Computed values

Crystal, Symmetry, Case, expt., Theory, Remark, Result
tetragonal Sb2AlAs3, I-4m2, -, -, DFT (r2SCAN), -, density of states within about 0.2 eV of the Fermi energy 0.288 states/eV per atom
InGa3AlAs5, Imm2, Imm2 order with 40% unlike pairs, -, MACE-MPA-0 (machine-learned potential), -, cell volume per atom 25 Å3/atom
Cd2SeS, P-4m2, -, -, DFT (PBE), -, a-axis lattice constant 4.277 angstrom; cell length c 6.050 angstrom; density 5.039 g/cm³; mean distance to the closest neighbouring atom 2.599 angstrom; minimum first-shell coordination distance d_min of Se 2.662 angstrom; longest Se–X distance (X = first-shell neighbor) 2.662 angstrom
ZrNbCN, P4/mmm, -, -, DFT (r2SCAN), -, E_f -1.2 eV per atom
open-framework silicon (Si24), -, -, Si (Fd-3m): volume 20.02 Å³/atom (diffraction), DFT (PBE), -, cell volume per atom 22 Å3/atom
trigonal GeSc2Sb2Te7, P3m1, -, -, rVV10, without LO-TO splitting, highest Γ-point phonon frequency 228 cm^-1
orthorhombic Ti2ZrNbSi4, Pmmm, +1.6% axial strain in the [001] direction, -, PET-OMAD-S (machine-learned potential), -, cell volume per atom 15 Å3/atom
tetragonal NiMn2, P4/nmm, -, -, MACE-MPA-0 (machine-learned potential), -, lowest zone-centre optic mode frequency (negative when imaginary) 93.06 cm^-1
orthorhombic Ni9PtFe2, Cmmm, -, -, PET-OMat-S (machine-learned potential), -, B0 188 GPa
tetragonal Al4CuRu, P4/mmm, "under biaxial strain of +1.5% in the (110) plane, other dimensions fixed", -, DFT (PBEsol), -, mean distance to the closest neighbouring atom 2.540 angstrom; minimum first-shell coordination distance d_min of Ru 2.535 angstrom; longest Ru–X distance (X = first-shell neighbor) 2.736 angstrom
rhombohedral SiGe, R-3m, (10-10)-plane biaxial strain: +3%, -, Tersoff (force field), -, cell volume per atom 22 Å3/atom
trigonal ZnAgLaAs2, P3m1, "[1-100], [0001] shear strain component = +5.4%", -, GW (G0W0@PBE), -, theoretical minimum vertical band gap 0.559 eV
triclinic Ag3VO4 (silver orthovanadate), P-1, (001)-plane biaxial strain: +3%, -, mBJ, -, theoretical bandgap 2.0 eV
orthorhombic TiSi2O6, C222, (100)-plane biaxial strain: -2.4%, -, PET-MAD-S 1.6+D3(BJ) (machine-learned potential), -, cell volume per atom 15 Å3/atom
trigonal LiNaSO, P3m1, under 10 GPa, -, PBEsol+D3(BJ), -, cell volume per atom 13 Å3/atom
beta-silicon nitride, -, -, "formation enthalpy -828 kJ/mol (powder, 298.15 K, fluorine combustion calorimetry)", PBE+D4, doubtful: it includes the strain energy of another functional's geometry, E_f -1.2 eV per atom
TiCoSi, P-62m, -3% uniaxial strain along [1-100], -, DFT (PBE), -, mean ε_trans 0.884 %
cubic strontium titanate, Pm-3m, under 5 GPa, "SrTiO3 (Pm-3m) at ambient pressure: band gap 3.2 eV (powder, photoelectrochemical photocurrent spectrum)", HSEsol, -, theoretical bandgap 3.3 eV
orthorhombic B4PAs2Sb, Pmm2, -, -, PBE0@PBE, -, theoretical minimum vertical band gap 2.095 eV
trigonal VMoSSe3, P3m1, "under biaxial strain of +2% in the (0001) plane, other dimensions fixed", -, PBE+D3(BJ), -, density of states within about 0.2 eV of the Fermi energy 0.314 states/eV per atom; spin polarisation of the electronic states near the Fermi level -53.49 %; largest on-site spin moment 0.777 μB; E_strained − E_unstrained 9.595 meV/atom; direction-averaged in-plane stress σip (positive for tension) 3.999 GPa
anatase (titanium dioxide), -, "[100], [001] shear strain component = +4.5%", -, PET-OMat-S (machine-learned potential), -, E_strained − E_unstrained 3.265 meV/atom; shear stress τ 2.019 GPa
monoclinic HgCdMg4O6, P2/m, -, -, DFT (LDA), -, cell volume per atom 10 Å3/atom
GeSi3C3Sn, P3m1, +0.5% uniaxial strain along [1-100], -, DFT (PBEsol), doubtful, minimum first-shell coordination distance d_min of Ge 2.285 angstrom
TiPtSe4, P2/m, at 8 GPa, -, PBE+D3(BJ), -, cell volume per atom 18 Å3/atom